First-principles data

| Crystal | Space group | Case | Functional | Remark | Result | experimental value |
|---|---|---|---|---|---|---|
| tetragonal NaScSe2 | I41/amd | - | DFT-PBE | - | enthalpy of formation -1.50 eV/atom | - |
| Fe3NiN | Pm-3m | - | SCAN | - | N(EF) 0.697 states/eV per atom; spin polarisation near the Fermi level -71.57 %; maximum site-projected spin moment 2.666 μB | - |
| monoclinic AlGa2O6Sc | Cm | external pressure of 5 GPa | hybrid DFT (HSE06) | - | computed band gap 4.78 eV | - |
| trigonal C2Ge2Si3Ta | P3m1 | - | DFT-PBEsol | - | average volume per atom 15.5 Å³ per atom | - |
| GaIn3N4 | P-43m | - | r2SCANh | - | computed band gap 0.78 eV | - |
| orthorhombic O9Pb3TiZr2 | Amm2 | (001) plane strained biaxially by -1.5% | DFT-PBE | - | maximum first-shell Zr–neighbour separation r_max 2.289 Å; (001) out-of-plane strain 1.387 % | - |
| tetragonal Nb2S5 | I4/mmm | - | DFT-PBEsol | - | enthalpy of formation -0.60 eV/atom | - |
| monoclinic PZT 50/50 | Cm | - | vdW-DF2 | - | average volume per atom 15.0 Å³ per atom | - |
| Ga2Al2PAs3 | P-4m2 | +1% biaxial strain in the (001) plane | DFT-PBEsol | - | lowest optical phonon frequency at Γ (imaginary shown as negative) 70.34 cm^-1 | - |
| orthorhombic Hf3Se8Zr | Amm2 | - | SevenNet-0 (machine-learned potential) | - | G_Hill 16.97 GPa; Hill-averaged Young's modulus 48.05 GPa; νH 0.416; speed of sound (longitudinal, polycrystalline) 3.990 km s⁻¹; S-wave velocity of the polycrystalline material 1.516 km s⁻¹; elastic Debye temperature θD 178.5 K | - |
| tetragonal As2Ba2O2Zn3 | I4/mmm | (100) plane strained biaxially by -3% | DFT-PBEsol | - | cell length c 18.93 Å; crystallographic density Dx 6.688 g cm⁻³; mean nearest-neighbour distance 2.385 Å; shortest O–neighbor distance in the first coordination shell 2.013 Å; maximum first-shell O–neighbour separation r_max 2.126 Å; (100) out-of-plane strain 2.465 % | unstrained As2Ba2O2Zn3 (I4/mmm): c = 19.713 Å |
| ThRu2Ge2 | I4/mmm | - | DFT-PBEsol | - | electronic density of states near the Fermi level (within about 0.2 eV) 0.493 states/eV per atom; G_Hill 75.80 GPa; Hill-averaged Young's modulus 197.8 GPa; single-crystal elastic constant C11 250.8 GPa; single-crystal elastic constant C12 149.4 GPa; single-crystal elastic constant C13 114.4 GPa | - |
| monoclinic Br2Cl2Nb | Cm | external pressure of 1.5 GPa | PBE0@PBE | - | computed band gap 2.40 eV | - |
| trigonal Hf2Se6Zr | P-3m1 | (0001) plane strained biaxially by +1.6% | PBE+D3(BJ) | - | energy relative to the unstrained structure 5.035 meV per atom; half-trace of the in-plane stress tensor (compression negative) 2.077 GPa | - |
| wurtzite indium nitride | P63mc | biaxially strained by -2.25% in the (11-20) plane, cell otherwise fixed | DFT-PBE | without LO-TO splitting | maximum zone-center phonon frequency (no LO-TO splitting) 573 cm^-1 | InN (F-43m): highest zone-centre phonon = 457 cm⁻¹ (film, Raman scattering) |
| AgSbSe2 | P4/mmm | - | DFT-PBE | - | electronic density of states near the Fermi level (within about 0.2 eV) 0.285 states/eV per atom; avg. Fermi velocity vF 4.191 10⁵ m/s | - |